crystal  space group  system  experiment  functional  result
mercury(II) orthoborate (Hg3(BO3)2)  R-3c  at 300 K  -  r2SCAN+rVV10  κ_L along a in a single 100 nm grain 2.0 W m-1 K-1; phonon thermal conductivity in the b direction inside one 100 nm grain 2.0 W m-1 K-1; lattice thermal conductivity κ_L of an individual 100 nm crystallite along the c axis 1.1 W m-1 K-1
Bi6CoO8(SO4)2  C2  -  -  r2SCAN+U  c_v at 298 K 0.289 J/(g K)
Ba2YF7  P21/c  -  -  r²SCAN  √⟨u_a²⟩ of Ba at 298 K 0.100 Å; RMS atomic displacement (Ba, b axis, 298 K) 0.089 Å; u_rms of Ba along c at 298 K 0.087 Å; √⟨u_a²⟩ of Y at 298 K 0.087 Å; RMS atomic displacement (Y, b axis, 298 K) 0.082 Å; u_rms of Y along c at 298 K 0.083 Å
AgCuS  Pnma  -  AgCuS (room-temperature orthorhombic (beta), Cmc21): band gap 0.9 eV (optical diffuse reflectance)  r²SCAN  calculated energy band gap 0.65 eV
Mg3ZnTe4  P-43m  free carriers (electrons)  -  HSE06+SOC  max. power factor/τ (T = 300 K) 3.3 ×10¹⁰ W/(m K² s); max. power factor/τ (T = 600 K) 9.4 ×10¹⁰ W/(m K² s); max. power factor/τ (T = 900 K) 22 ×10¹⁰ W/(m K² s)
YAgSn  P63mc  -  -  PBEsol+SOC  a-axis resistivity at room temperature 22 uOhm cm; c-axis resistivity at room temperature 60 uOhm cm
Sb2S3  P21/c  -  Sb2S3 (stibnite, Pnma): static permittivity 180 (along c, 298 K, at 1 kHz)  r2SCAN and r2SCAN+rVV10  ε(0) 14.5
rubidium metaborate (RbBO2)  R-3c  free carriers (electrons)  -  HSE06+SOC  thermopower at room temperature for a doping level of 1e+18 cm⁻³ -413 μV K⁻¹; thermopower at room temperature for a doping level of 1e+19 cm⁻³ -221 μV K⁻¹; thermopower at room temperature for a doping level of 1e+20 cm⁻³ -73 μV K⁻¹